r2SCAN predicts that AlB₂CuNi [Cmmm] ((1,1) superlattice) has an average volume per atom of 10 Å3/atom.

As measured, AsIn (Fm-3m) has a bulk modulus of 40.6 GPa (rock-salt, high-pressure phase, extrapolated to zero pressure, EDXD). vdW-DF-cx predicts that B1 AsIn has a compression modulus of 68 GPa.

PET-OMAD-S (machine-learned potential) predicts that Ag2SnAsS4 [P1] has a compression modulus of 52 GPa.

LDA gives Co₂Ni₃Pt [Amm2] a near-Fermi-level density of states (DOS, window half-width ≈ 0.4 eV) of 1.261 states/eV per atom, an electron spin polarization in an energy window around EF of -61.24 % and a maximum site-projected spin moment of 1.711 μB.

r2SCAN predicts that GeHf [Pnma] has a near-Fermi-level density of states (DOS, window half-width ≈ 0.4 eV) of 0.264 states/eV per atom.

When F2Sr (Fm-3m) is measured, the volume is 15.54 Å³/atom (diffraction). AFQMC predicts that cubic F₂Sr has an average volume per atom of 16 Å3/atom.

MACE-MPA-0 (machine-learned potential) predicts that Au₃TaZn₂ [P4/mmm] has a compression modulus of 135 GPa.

PBEsol gives InSn [P6̄m2] ((1,1) superlattice) an average volume per atom of 26 Å3/atom.